Formula & Symmetry & Method & Theoretical energy gap [eV] & observed \\
\hline
Pb$_{4}$SnPoS$_{4}$ & R3m & HSE06 & 0.54 & - \\
MgPo & F-43m & HSE06 & 1.88 & - \\
Au$_{6}$In$_{2}$Sn & C2/m & HSE06 & 0.00 & - \\
Tl$_{2}$OsBr$_{2}$Cl$_{4}$ & C2/m & r²SCAN+rVV10 & 0.30 & - \\
KNb2Cl11 & P-1 & HSE06 & 3.18 & - \\
AgTe$_{2}$S$_{4}$ & C2/m & HSE06 & 0.18 & - \\
rutile SnO$_{2}$ & - & HSE06 & 2.84 & band gap 3.6 eV (300 K, optical) \\
SrCaAgSi$_{3}$ & Fmmm & r2SCAN & 0.00 & - \\